First-principles data

When hexagonal MoTe₂ (No. 194) (wavelength: 1550) is calculated with HSE06 with independent particles, at long wavelengths, the HSE06 independent-particle refractive index in the long-wavelength limit is 3.95 and the HSE06 independent-particle birefringence in the long-wavelength limit is 0.460. When it is measured, the refractive index is 4.84 (2H, at 1550 nm, in the basal plane, spectroscopic ellipsometry) and the size of the birefringence is 1.54 (roughly, negative, for light of 1,550 nm, by spectroscopic ellipsometry, on exfoliated multilayer flakes).
We ran HSE06 with independent particles, at long wavelengths on monoclinic MoO₃ (No. 13) (wavelength: 193) and found that its HSE06 independent-particle refractive index in the long-wavelength limit is 2.27 and its HSE06 independent-particle birefringence in the long-wavelength limit is 0.191. In experiments on MoO3 (Pnma), the refractive index is 2.3.
We ran HSE06 with independent particles, at long wavelengths on Mg2GeO4 (Fd-3m) (wavelength: 589) and found that its HSE06 independent-particle refractive index in the long-wavelength limit is 1.72 and its HSE06 independent-particle birefringence in the long-wavelength limit is 0.000. When it is measured, the refractive index is 1.769 (powder, at 589 nm, grain immersion in white light).
We ran HSE06 with independent particles, at long wavelengths on tetragonal TiGe₂O₆ (No. 136) (wavelength: 589) and found that its HSE06 independent-particle refractive index in the long-wavelength limit is 2.06 and its HSE06 independent-particle birefringence in the long-wavelength limit is 0.128.
We ran HSE06 with independent particles, at long wavelengths on Tl3BiF6 (P21/c) (wavelength: 193) and found that its HSE06 independent-particle refractive index in the long-wavelength limit is 1.81 and its HSE06 independent-particle birefringence in the long-wavelength limit is 0.021.
When rhombohedral IrGaSi₆ (No. 148) (wavelength: 193) is calculated with HSE06 with independent particles, at long wavelengths, the HSE06 independent-particle refractive index in the long-wavelength limit is 4.39 and the HSE06 independent-particle birefringence in the long-wavelength limit is 0.152.
When spinel MnRh₂O₄ (wavelength: 193) is calculated with HSE06 with independent particles, at long wavelengths, the HSE06 independent-particle refractive index in the long-wavelength limit is 2.34 and the HSE06 independent-particle birefringence in the long-wavelength limit is 0.000.
We ran HSE06 with independent particles, at long wavelengths on monoclinic YAgO₂ (No. 13) (wavelength: 193) and found that its HSE06 independent-particle refractive index in the long-wavelength limit is 2.04 and its HSE06 independent-particle birefringence in the long-wavelength limit is 0.084.